First-principles data

compound & space group & system & theory & remark & result & observed \\
\hline
Mn3Ir & P63/mmc & (0001) surface, 4.0 Å film & DFT-PBE & doubtful & near-Fermi-level density of states (DOS, window half-width ≈ 0.2 eV) 1.156 states/eV per atom & - \\
α-titanium(0001) surface & P6$_3$/mmc, #194 & 18.6 Å thick film & SCAN & - & workfunction 4.6 eV & work function 4.45 eV ((0001) face) \\